| formula | space group | theory | remark | formation energy [eV per atom] | lab value |
|---|---|---|---|---|---|
| Mg2Cd2ZnS5 | I-4m2, no. 119 | PBEsol | - | -0.98 | - |
| Ga2GeSb2Te7 | P-3m1, no. 164 | r²SCAN+rVV10 | - | -0.15 | - |
| FeZn5 | R32, no. 155 | HSE06 | not the ground state | 0.04 | - |
| Cs2KLa3TeSe5 | Cm, no. 8 | r²SCAN | - | -2.03 | - |
| VW2 | P-3m1 | RPA@r²SCAN | - | -0.10 | - |
| HfN | P63/mmc | r²SCAN | - | -1.97 | HfN (Fm-3m): formation enthalpy = -373.6 kJ/mol (298 K, Kubaschewski thermochemical tables) |
| YZr2Ni2 | I4/mmm | PBEsol | - | -0.25 | - |
| Al3NPAs | P3m1, no. 156 | r²SCAN | - | -0.64 | - |
| Mg3TaPd4 | P4/mmm, no. 123 | r²SCAN | - | -0.59 | - |
| Ge3ScGaTe6 | R3m | LDA | - | -0.36 | - |
| Mn2FeMoO6 | R3, no. 146 | r²SCAN-L | doubtful: it includes the strain energy of another functional's geometry | -1.76 | - |
| BaCuZnGa | R3m, no. 160 | SevenNet-0 (machine-learned potential) | - | -0.27 | - |
| SrMgAu2Si2 | P-3m1, no. 164 | r²SCAN+SOC | - | -0.55 | - |
| Sc3NiAl4 | Im-3m, no. 229 | PBEsol | - | -0.34 | - |
| NiPt3Al8 | Pm-3m, no. 221 | BEEF-vdW | - | -0.72 | - |
| Zr2N2S | I4/mmm | r²SCAN | - | -1.78 | - |